{"compound": "Nb6FeSn", "space_group": "Pm-3", "system": "Zn substituting for Fe, 1 in 4", "method": "PBEsol+DMFT", "largest lasting moment of a d shell in the paramagnet [μB]": 0.708, "largest instantaneous moment of a d shell [μB]": 2.041}
{"compound": "L12 Ni₃Ge", "system": "Mo substituting for Ge, sublattice concentration 1/8", "method": "r²SCAN", "substitution energy [eV]": 1.17}
{"compound": "Li3VOF5", "space_group": "P1", "system": "neutral F vacancy (site 3 of 5), 30-atom cell, from the pure elements", "method": "GGA-PBEsol", "formation energy [eV]": 5.19}
{"compound": "Ca-La-Al compound Ca₃LaAl₈", "space_group": "R3m", "method": "r²SCAN+SOC", "formation energy [eV/atom]": -0.41}
{"compound": "PtNi4Cu4", "space_group": "I4/mmm", "system": "(100) surface, 11.4 Å film", "method": "r²SCAN", "remark": "doubtful: a missing or small moment may come from starting with too little spin, or none", "surface energy [J/m2]": 2.31}
{"compound": "Y2C electride", "space_group": "R-3m", "system": "(10-11) surface, 15.2 Å film", "lab value": "Y2C (R-3m): work function 2.9 eV (polycrystal, photoelectron spectroscopy)", "method": "GGA-PBEsol", "work function [eV]": 2.74}
{"compound": "CaMg₄Ge₃ (calcium magnesium germanide)", "space_group": "P4/mmm", "method": "WC", "density of states within about 0.4 eV of the Fermi level [states/eV per atom]": 0.204}
{"compound": "Be₂SeTe", "space_group": "I4̄2d", "system": "Bi substituting for Te, sublattice concentration 1/16", "method": "DD-PBE0", "calculated widest gap near the Fermi level [eV]": 1.691, "calculated gap between filled and empty levels [eV]": 0.860, "net spin moment of the cell [μB]": 1, "largest spin moment on one atom [μB]": 0.261}